Calculated properties

trigonal MgZnO2 (space group P3m1, #156) (uniaxial ε_[1-100] = -1.5%, ε_⊥ = 0) was studied in HSE06@PBE, where its calculated E_g equals 3.49 eV. Experiment gives Mg0.5Zn0.5O (alloy) a band gap of 4.5 eV (film, metastable solid solution). Within DFT-LDA, trigonal CoAuIn3 (space group P3m1, #156) is found to have a calculated E_g of 0.00 eV. Within HSE06+D3(BJ), HgSiNP (space group P3m1) (+1.5% uniaxial strain along [11-20]) is found to have a calculated E_g of 0.89 eV. Hg2B2O5 (space group P-1) (on the lattice of Cd2B2O5) was studied in HSE06@PBE, where its calculated E_g equals 3.55 eV. tetragonal Cu3Mg2CdSb4 (space group P-42m, #111) (external pressure of 4 GPa) was studied in DFT (PBE), where its calculated E_g equals 0.00 eV. An isolated sheet of HfTiS6 (both in-plane lattice constants changed by +1%) was studied in r2SCAN meta-GGA, where its calculated E_g equals 0.93 eV. orthorhombic In2GaAlAs4 (space group Pmm2, #25) was studied in r²SCAN0, where its calculated E_g equals 1.75 eV. Within DFT-LDA, hexagonal In2GaAlO6 (space group P-6m2, #187) (external pressure of 4 GPa) is found to have a calculated E_g of 2.16 eV. orthorhombic TiHfSi4 (space group F222, #22) was studied in DFT (PBE), where its calculated E_g equals 0.00 eV. Within DFT (PBEsol), MgZn5O6 (space group Cm) (-1% uniaxial strain along [100]) is found to have a calculated E_g of 1.06 eV. Within DFT-LDA, ZrCr2MoN4 (space group P3m1) (remark: not the ground state) is found to have a calculated E_g of 0.00 eV. Within revPBE, tetragonal TiHfCN (space group P4/mmm, #123) is found to have a calculated E_g of 0.00 eV. Within HSEsol, B2AsSb (space group R3m) (+2% uniaxial strain along [0001]) is found to have a calculated E_g of 1.15 eV. Within DFT (PBE), an isolated sheet of Sb4Ga2Se6Te3 (both in-plane lattice constants changed by +4%) is found to have a calculated E_g of 0.57 eV. Within GW (G₀W₀@PBE), cubic SrTiO3 ([001] axis strained uniaxially by +1%) is found to have a calculated E_g of 3.15 eV. Experimentally, unstrained SrTiO3 (Pm-3m) has a band gap of 3.2 eV (298 K). hexagonal HfTiN2 (space group P-6m2, #187) (-3% biaxial strain parallel to (11-20)) was studied in rSCAN, where its calculated E_g equals 0.00 eV. hexagonal ScAuGa (space group P63mc, #186) (ε_biax = +1.6% in the (0001) plane, all other strains zero) was studied in DFT (PBEsol), where its calculated E_g equals 0.00 eV. Within DFT-LDA, tetragonal LiAl3 (space group I4/mmm, #139) is found to have a calculated E_g of 0.00 eV. tetragonal Mg2YTaO6 (space group P4/mmm, #123) was studied in DFT (PBEsol), where its calculated E_g equals 0.47 eV. rhombohedral LiBiO3 (space group R32, #155) was studied in DFT (PBEsol), where its calculated E_g equals 0.24 eV. Experimentally, LiBiO3 (Pccn) has an optical gap of 1.7 eV (diffuse reflectance). BaCaF4 (space group R-3m) was studied in DFT (PBE), where its calculated E_g equals 6.40 eV. trigonal InGaAlP3 (space group P3m1, #156) (ε_biax = +3% in the (0001) plane, all other strains zero) was studied in GW (G₀W₀@PBE), where its calculated E_g equals 1.56 eV. cubic AlGa3Sb4 (space group P-43m, #215) ([111] axis strained uniaxially by +2.4%) was studied in r2SCAN meta-GGA, where its calculated E_g equals 0.26 eV. Within HSE06@PBE, B2 CsAu (external pressure of 1 GPa) is found to have a calculated E_g of 1.04 eV. When CsAu (Pm-3m) at ambient pressure is measured, the band gap is 2.5 eV. tetragonal Ba2ZnN2 (space group I4/mmm, #139) (-1% biaxial strain parallel to (100)) was studied in r2SCAN meta-GGA, where its calculated E_g equals 0.58 eV. Within HSE06@PBE, cubic MgPb2TeO6 (-0.5% biaxial strain parallel to (001)) is found to have a calculated E_g of 3.93 eV. rhombohedral ZnSiPAs (space group R3m, #160) (-3% biaxial strain parallel to (0001)) was studied in r2SCAN meta-GGA, where its calculated E_g equals 0.00 eV. Within HSE06@PBE, cubic CaF2 is found to have a calculated E_g of 9.48 eV. In the lab, it shows a band gap of 11.8 eV. Within r2SCAN meta-GGA, trigonal Al2PAs (space group P3m1, #156) is found to have a calculated E_g of 2.07 eV. Within DFT (PBE), orthorhombic Cd2SeS (space group Pmn21, #31) (+1% biaxial strain parallel to (001)) is found to have a calculated E_g of 0.67 eV. Within r²SCAN+rVV10, trigonal In2AlN3 (space group P3m1, #156) is found to have a calculated E_g of 0.55 eV. NbW4MoC6 (space group P-6m2) (-1% biaxial strain in the (0001) plane) was studied in DFT (PBEsol), where its calculated E_g equals 0.00 eV.